Measurements on NaHg2 (P6/mmm) find a formation enthalpy of -78.24 kJ/mol (powder, 291 K, calorimetry). Calculations on NaHg2 (space group No. 191) with r2SCAN meta-GGA yield a heat of formation of -0.27 eV/atom.